* Ag2Sn3 (space group P-3m1): vdW-DF2 (remark: without LO-TO splitting) highest optical phonon frequency at Γ 106 cm⁻¹
* Mg2CdZnS4 (space group Cm): r2SCAN meta-GGA (remark: without LO-TO splitting) highest optical phonon frequency at Γ 362 cm⁻¹
* SnGe3Si6 (space group Imm2), -1.5% biaxial strain in the (100) plane: GFN1-xTB (tight binding) (remark: without LO-TO splitting) highest optical phonon frequency at Γ 451 cm⁻¹
* BaCa2O3 (space group Immm): DFT (PBEsol) (remark: without LO-TO splitting) highest optical phonon frequency at Γ 481 cm⁻¹
* orthorhombic perovskite SrZrO3 (space group Pnma), -1% biaxial strain in the (001) plane: r2SCAN meta-GGA (remark: without LO-TO splitting) highest optical phonon frequency at Γ 800 cm⁻¹
* Cd2Mg2SeTe3 (space group P3m1): r2SCAN meta-GGA (remark: without LO-TO splitting) highest optical phonon frequency at Γ 274 cm⁻¹
* α-GeSe: r²SCAN+rVV10 (remark: without LO-TO splitting) highest optical phonon frequency at Γ 236 cm⁻¹ [experimental value: GeSe (gamma, hexagonal layered, P63mc): highest zone-centre phonon 269 cm⁻¹ (Raman spectroscopy)]
* Sc2S3 (space group C2/m), -2.25% uniaxial strain along [010], other dimensions held: DFT (PBEsol) (remark: without LO-TO splitting) highest optical phonon frequency at Γ 380 cm⁻¹
* Sb4Se3 (space group Pnma), at 0.5 GPa: r²SCAN+D3(BJ) (remark: without LO-TO splitting) highest optical phonon frequency at Γ 222 cm⁻¹
* solid hydrogen peroxide (HO), +1.6% biaxial strain in the (110) plane: DFT-LDA (remark: doubtful: the cell may not be fully relaxed; without LO-TO splitting) highest optical phonon frequency at Γ 2560 cm⁻¹
* Sr2MgAlIn2 (space group Cm): r2SCAN meta-GGA (remark: without LO-TO splitting) highest optical phonon frequency at Γ 238 cm⁻¹
* ZnHOF (space group R3m), started as R3m: r²SCAN+D3(BJ)-ATM (remark: without LO-TO splitting) highest optical phonon frequency at Γ 3455 cm⁻¹